- NbW3S4Se4 (Pm), -0.75% uniaxial strain along [010]: PBE+D3(BJ) density of states within about 0.4 eV of the Fermi level 0.257 states/eV per atom, energy relative to the unstrained cell 0.708 meV/atom, uniaxial stress, positive in tension -1.502 GPa
- marcasite-type RuP2 (Pnnm), +3% uniaxial strain along [100]: LDA (remark: doubtful: the gap is so narrow that the bands may be inverted) hole mass (harmonic mean over directions) 0.245 m_e
- VReS4, 2D sheet, -1% biaxial strain in its plane: LDA (VWN) hole mass (harmonic mean over directions) 2.570 m_e
- Au$_{2}$In (No. 38), (001) in-plane biaxial strain of -3%: optB88-vdW density of states within about 0.2 eV of the Fermi level 0.270 states/eV per atom
- anatase TiO$_{2}$ (No. 141), shear strain of +3% between the [110] and [001] directions: GW (G₀W₀@PBE) calculated band gap 3.58 eV [measured: unstrained TiO2 (anatase, I41/amd): band gap = 3.2 eV (bulk)]
- Cs2CaSnBr6 (P4/mmm), at 2 GPa: SevenNet-l3i5 (machine-learned potential) volume 36.7 Å³ per atom
- IrPt$_{2}$NiSi$_{4}$ (No. 6), (010) in-plane biaxial strain of +1%: PBEsol density of states within about 0.2 eV of the Fermi level 0.245 states/eV per atom, energy relative to the unstrained cell 2.180 meV/atom, mean in-plane stress, positive in tension 2.258 GPa
- Mn$_{2}$NiAuSb$_{2}$ (No. 160): RPBE density of states within about 0.2 eV of the Fermi level 0.260 states/eV per atom, spin polarisation near the Fermi level 34.86 %, largest spin moment on one atom 4.024 μB
- GeSi$_{3}$ (No. 12): PET-OMat-S (machine-learned potential) (remark: without LO-TO splitting) top optical phonon 493 cm⁻¹ [measured: Si0.75Ge0.25 (diamond-type random alloy, Fd-3m): highest zone-centre phonon = 502 cm⁻¹ (film, 300 K, Raman scattering)]
- ScGe$_{2}$SbTe$_{5}$ (No. 156), biaxially strained by -3% in the (0001) plane, cell otherwise fixed: rev-vdW-DF2 energy relative to the unstrained cell 18.49 meV/atom, mean in-plane stress, positive in tension -3.572 GPa
- 10H-ZnS (No. 186), biaxially strained by +1.6% in the (10$\bar{1}$0) plane, cell otherwise fixed: PBEsol calculated smallest direct gap 1.912 eV [measured: unstrained ZnS (cubic, F-43m): band gap = 3.8 eV (single crystal)]
- NiBi (No. 194), in the unit cell of NiSb: r2SCAN+rVV10 net moment 0.00 μB per atom
- ScGa2AlO6 (R3), -0.75% biaxial strain in the (0001) plane: PBEsol strain normal to the (0001) plane 0.590 %
- PbTaNb2O6 (Amm2): LDA volume 12.4 Å³ per atom
- Zr2S3Se, sheet: PBEsol ionization potential 6.02 eV
- defect chalcopyrite ZnIn$_{2}$Te$_{4}$, (001) in-plane biaxial strain of -0.8%: PBE+D3 calculated smallest direct gap 0.832 eV [measured: unstrained ZnIn2Te4 (I-4): smallest direct gap = 1.87 eV (reflectivity)]
- Li$_{2}$H$_{2}$NCl (No. 6): PBE energy of formation -0.67 eV per atom
- SnSi5C6 (Pm), +1.5% biaxial strain in the (001) plane: PBEsol calculated band gap 0.93 eV
- SrIn$_{2}$SbP (No. 186), uniaxial [0001] strain of +1.5%, laterally clamped: PBE energy relative to the unstrained cell 1.536 meV/atom, uniaxial stress, positive in tension 1.076 GPa
- ZnCrF5 (C2/c): PBE+U largest spin moment on one atom 2.900 μB
- Na2Bi2S3Se (Imm2), +1.6% uniaxial strain along [001], other dimensions held: PBE mean distance to the nearest neighbour 2.844 Å, shortest distance from S to its first shell of neighbours 2.818 Å, longest distance from S to its first shell of neighbours 3.356 Å
- NbAg (No. 166): PBE density of states within about 0.2 eV of the Fermi level 0.876 states/eV per atom, mean Fermi velocity 5.677 10⁵ m/s
- GaAlSb$_{2}$ (No. 156), +0.5% axial strain in the [1$\bar{1}$00] direction: PET-OMat-S+D3(BJ) (machine-learned potential) energy relative to the unstrained cell 0.178 meV/atom, uniaxial stress, positive in tension 0.383 GPa
- Pb$_{2}$ZrRuO$_{6}$ (No. 123): MACE-MPA-0 (machine-learned potential) (remark: without LO-TO splitting) top optical phonon 695 cm⁻¹